First-principles data

[PBEsol] La2RuCu (Fm-3m): V/N = 22 Å^3/atom
[r2SCAN] RbNa3Mg4F12 (Pmn2_1): V/N = 12 Å^3/atom
[r2SCAN] FeF2 (Pbca): V/N = 11 Å^3/atom [measured: FeF2 (P42/mnm): volume = 12.17 Å³/atom (diffraction)]
[r2SCAN] L21 Cu2HfAl: V/N = 15 Å^3/atom
[r2SCAN] KAcO2 (P6_3/mmc): V/N = 20 Å^3/atom
[PBE] ThOs3Al2 (P6/mmm): V/N = 18 Å^3/atom
[r²SCAN+rVV10] Hg2ZnI2Br4 (C222): V/N = 34 Å^3/atom
[r2SCAN] InNbO3 (I4_1md): V/N = 15 Å^3/atom
[r²SCAN+rVV10] Sc2SbTe2 (R-3m): V/N = 29 Å^3/atom
[PBEsol] TmPt4Al (I4/mmm): V/N = 16 Å^3/atom
[r²SCAN+rVV10] HgAs2O6 (P-31m): V/N = 11 Å^3/atom [measured: volume = 11.28 Å³/atom (293 K, diffraction)]
[r2SCAN] CsLaW2O8 (I-4): V/N = 16 Å^3/atom
[r²SCAN+rVV10] rock-salt DySb: V/N = 29 Å^3/atom [measured: volume = 29.12 Å³/atom (diffraction)]
[r2SCAN] RbMnTe2 (I-4m2): V/N = 36 Å^3/atom
[PBEsol] MgAuAl2 (Cmcm): V/N = 18 Å^3/atom
[r²SCAN+rVV10] CaSnF5 (P-1): V/N = 14 Å^3/atom